With DFT-PBEsol, we obtain for rhombohedral molybdenum diboride (at p = 10 GPa) a lowest optical phonon at the zone centre (negative if imaginary) of 202.3 cm⁻¹.
Calculations on Sn₂NiF₆ (space group No. 147) with BEEF-vdW yield an elastic constant C44 of 8.35 GPa, a largest spin moment on one atom of 1.684 μB, a Poisson's ratio (Hill average) of 0.234, a longitudinal speed of sound in a polycrystal of 2.926 km/s, a transverse speed of sound in a polycrystal of 1.723 km/s and an elastic Debye temperature of 228.2 K.
Calculations on Ti₄CoPd (space group No. 123) with OFR2 yield a calculated band gap of 0.00 eV.
Calculations on HfTi₂NbN₄ (space group No. 156) with MACE-MPA-0 (machine-learned potential) yield an elastic constant C44 of 140.6 GPa, a Poisson's ratio (Hill average) of 0.247, a longitudinal speed of sound in a polycrystal of 7.691 km/s, a transverse speed of sound in a polycrystal of 4.455 km/s and an elastic Debye temperature of 675.5 K.
Calculations on SrMgTe₂ (space group No. 166) with DFT-r2SCAN (remark: without LO-TO splitting) yield a highest zone-center phonon frequency of 217 cm-1.
With DFT-HSE06, we obtain for Hf₂Pd₃Ag (space group No. 99) a calculated band gap of 0.00 eV.
With PET-OMAD-S (machine-learned potential), we obtain for Sc4Sb3Se (space group Pm-3m) a longitudinal speed of sound in a polycrystal of 4.819 km/s, a transverse speed of sound in a polycrystal of 2.752 km/s and an elastic Debye temperature of 318.5 K.
Calculations on Nb4C3N (space group Fmm2) with DFT-PBEsol yield a density of states within about 0.4 eV of the Fermi level of 0.652 states/eV per atom, a shear modulus (Hill average) of 148.7 GPa, a Young's modulus (Hill average) of 382.6 GPa, a highest zone-centre vibration of the computed cell of 592.8 cm⁻¹, an energy of mixing from NbN and NbC in the P-6m2 structure of -19.60 meV/atom and a Poisson's ratio (Hill average) of 0.286.
Calculations on magnesium hafnate (space group No. 155) with mBJ yield a mean electron effective mass of 1.50 m_e.
Calculations on ordered Hg₀.₂₅Cd₀.₇₅O (space group No. 47) (+1.5% uniaxial deformation along [010]) with DFT-r2SCAN yield an energy relative to the unstrained cell of 0.852 meV/atom and a uniaxial stress, positive in tension of 1.449 GPa.
With vdW-DF, we obtain for TaTi₃C₂N₂ (space group No. 139) a volume of 10.5 Å³/atom.
Calculations on InGaS2 (space group Pmn21) (-2.4% uniaxial strain along [010]) with DFT-PBEsol (remark: doubtful: it relaxed to a cell whose proportions differ from the given one's by over 8%) yield a volume of 21.3 Å³/atom.
Calculations on In3Ga3As2Sb4 (space group Pmm2) with PET-OMAD-S (machine-learned potential) yield a bulk modulus of 48 GPa.
With DFT-r2SCAN, we obtain for GaAl4N5 (space group R3m) a mean electron effective mass of 0.38 m_e.
With MACE-MPA-0 (machine-learned potential), we obtain for Ba₂SrSc (space group No. 216) (remark: without LO-TO splitting) a highest zone-center phonon frequency of 95 cm-1.
Calculations on Bi₃Sb₂Te (space group No. 164) with DFT-PBEsol yield a lowest optical phonon at the zone centre (negative if imaginary) of 40.35 cm⁻¹.
Calculations on ordered Cd₀.₂₅Zn₀.₇₅O (space group No. 25) with r2SCAN+D3(BJ) yield a hole mass (harmonic mean over directions) of 0.383 m_e.
Calculations on Au₂AgZn (space group No. 123) (at p = 6 GPa) with PET-OMat-S (machine-learned potential) yield a volume of 16.2 Å³/atom.
Calculations on ScPtC₂ (space group No. 129) (in the ScCoC₂ lattice) with DFT-HSE06 yield a calculated band gap of 0.00 eV.
Calculations on scandium(III) sulfide (space group No. 148) with DFT (LDA) (remark: doubtful: it includes the strain energy of another functional's geometry) yield a formation energy of -2.04 eV/atom. In experiments on Sc2S3 (Fddd), the formation enthalpy is -1171.5 kJ/mol (298 K).
Calculations on CuInSO (space group C2/m) with TM (remark: doubtful) yield a hole mass (harmonic mean over directions) of 0.971 m_e.
With TPSS, we obtain for manganese aluminum (space group No. 221) ((111)-plane biaxial strain: -1%) a calculated band gap of 0.00 eV.
With Tersoff (force field), we obtain for wurtzite gallium nitride (+3% biaxial strain in (101̄0), no Poisson relaxation) (remark: without LO-TO splitting) a highest zone-center phonon frequency of 728 cm-1. In the lab, unstrained GaN (P63mc) shows a highest zone-centre phonon of 692 cm⁻¹ (300 K, inelastic x-ray scattering).
Calculations on Cr3Si-type Mo₃Al with LAK yield a formation energy of -0.26 eV/atom.